Formula; Space group; System; Method; Remark; Result; lab value
TaNb6Ag; Pm-3; -; r²SCAN; -; "density 9.693 g/cm³; mean distance to the nearest neighbour 2.682 Å; lattice constant a 5.253 Å; mean distance from the Ag site to its 12 nearest neighbours 2.943 Å"; -
Ta4W; R-3m; -3% uniaxial strain along [11-20]; SOGGA; -; "density of states within about 0.2 eV of the Fermi level 1.042 states/eV per atom; uniaxial stress, positive in tension -6.402 GPa"; -
InGa3NAs3; Pm; +1% equibiaxial strain in (010); SevenNet-0 (machine-learned potential); without LO-TO splitting; highest zone-center phonon 407 cm-1; -
Ag3Ge; Pm-3m; -; HSE; -; formation energy 0.1 eV/atom; -
MgZn4Te5; R-3m; -; TPSS; doubtful: it includes the strain energy of another functional's geometry; formation energy -0.3 eV/atom; -
In2AlAsSb2; P3m1; +1% equibiaxial strain in (0001); LC-ωPBE; -; "calculated smallest direct gap 4.567 eV; energy relative to the unstrained cell 2.497 meV/atom; mean in-plane stress, positive in tension 1.353 GPa"; -
MgPb4Se2S3; Imm2; -; r²SCAN; -; formation energy -0.8 eV/atom; -
Rb2AgRhF6; Fm-3m; -; LDA; -; birefringence (extraordinary less ordinary index) 0.000; -
Ca2Mg4TeS5; C2/m; -; GAM; -; electron effective mass 0.47 m_e; -
Ti2Ru3Al; Cmmm; -; GGA-PBEsol; -; formation energy -0.8 eV/atom; -
anatase TiO2; -; +2% equibiaxial strain in (100); r²SCAN; -; "lowest optical phonon at the zone centre (negative if imaginary) 115.0 cm⁻¹; mean lattice thermal conductivity at 300 K 9.143 W/(m K); lattice thermal conductivity across the c axis at 300 K 10.89 W/(m K); lattice thermal conductivity along the c axis at 300 K 5.655 W/(m K); mean lattice thermal conductivity at 300 K with a single isotope of each element 9.168 W/(m K)"; "TiO2 (I41/amd): thermal conductivity 13.9 W/(m K) (film, 345 nm, in the basal plane, 295 K, beam-offset time-domain thermoreflectance), thermal conductivity 4.3 W/(m K) (film, 345 nm, along c, 295 K, time-domain thermoreflectance); TiO2 (anatase, I41/amd): thermal conductivity 5.7 W/(m K) (300 nm polycrystalline sputtered film, through-thickness, electrical conductivity below 3 S/m, pulsed light heating thermoreflectance)"
BaSb2O4; R-3m; -; rVV10; -; lowest optical phonon at the zone centre (negative if imaginary) 52.00 cm⁻¹; -